DFT results

We ran DFT-LDA on Co4PtFe (Pmm2) and found that its net moment is 1.52 μB per atom.

When Rh3PtCu4 (P2/m) is calculated with r2SCAN-L (remark: doubtful: it includes the strain energy of another functional's geometry), the energy of formation is 0.01 eV per atom.

When BaIrSiO6 (P312) is calculated with HSE06 hybrid DFT, the net moment is 0.33 μB per atom.

When Ca3CoO (Pm-3m) is calculated with HSE06 hybrid DFT (remark: doubtful), the lowest optical phonon at the zone centre (negative if imaginary) is 111.4 cm⁻¹.

When Cs3K2AuAs2 (R-3m) is calculated with PBEsol+D3, the computed band gap is 0.76 eV.

When ordered Sn1.5Si1.5C4 (R3m) is calculated with LAK, the density of states within about 0.4 eV of the Fermi level is 0.030 states/eV per atom.

We ran HSE03 on TiRu6Si5 (Cmmm) and found that its density of states within about 0.4 eV of the Fermi level is 0.103 states/eV per atom.

We ran r2SCAN meta-GGA on Ti3Pd4Si4 (Immm) and found that its density of states within about 0.4 eV of the Fermi level is 0.524 states/eV per atom.

When nitrogen (Immm) (at 1.5 GPa) is calculated with HSE06+D3, the density is 1.334 g/cm³, the mean distance to the nearest neighbour is 1.101 Å, the shortest distance from N to its first shell of neighbours is 1.101 Å and the longest distance from N to its first shell of neighbours is 1.101 Å. Measurements on N (solid) at ambient pressure find a density of 1.03 g/cm³ (frozen solid).

When Ge2SiC (R3m) is calculated with GGA-PBEsol, the energy of formation is 0.43 eV per atom.

We ran r2SCAN+rVV10 on SnReS2Se2 (C2/m) and found that its mean distance from the Re site to its 6 nearest neighbours is 2.477 Å.

We ran optB88-vdW on rhombohedral graphite (carbon) (R-3m) (-0.75% uniaxial strain along [11-20]) and found that its volume is 8.7 Å³ per atom. In the lab, unstrained C (R-3m) shows a volume of 8.74 Å³/atom (diffraction).